DFT results

formula, symmetry, functional, est. Ce(III) 5d-to-4f transition energy in emission [eV]
BaI2·2H2O, C2/c, "an estimate of Ce³⁺'s light (PBEsol ΔSCF and a learned potential's force constants, scaled to measurement)", 3.77
Ba2Mg2O11P2Se, P2_1/c, "an estimate of Ce³⁺'s light (r²SCAN+U ΔSCF and a learned potential's force constants, scaled to measurement)", 3.87
Gd3O6Y, R-3, "an estimate of Ce³⁺'s light (PBEsol ΔSCF and a learned potential's force constants, scaled to measurement)", 3.07
brownmillerite-type Al2Ca2O5, -, "an estimate of Ce³⁺'s light (PBEsol ΔSCF and a learned potential's force constants, scaled to measurement)", 2.73
double perovskite Cl6Cs2LiLu, -, "an estimate of Ce³⁺'s light (r²SCAN+U ΔSCF and a learned potential's force constants, scaled to measurement)", 3.48
La9Al5Se21, R3, "an estimate of Ce³⁺'s light (PBEsol ΔSCF and a learned potential's force constants, scaled to measurement)", 2.75
BaBeO4Si, Cm, "an estimate of Ce³⁺'s light (r²SCAN+U ΔSCF and a learned potential's force constants, scaled to measurement)", 3.71
AlBrCa2O3, P4/nmm, "an estimate of Ce³⁺'s light (r²SCAN+U ΔSCF and a learned potential's force constants, scaled to measurement)", 3.23
La2O4SeSi, Pbcm, "an estimate of Ce³⁺'s light (r²SCAN+U ΔSCF and a learned potential's force constants, scaled to measurement)", 3.42
Sr3GeO5, I4cm, "an estimate of Ce³⁺'s light (PBEsol ΔSCF and a learned potential's force constants, scaled to measurement)", 2.55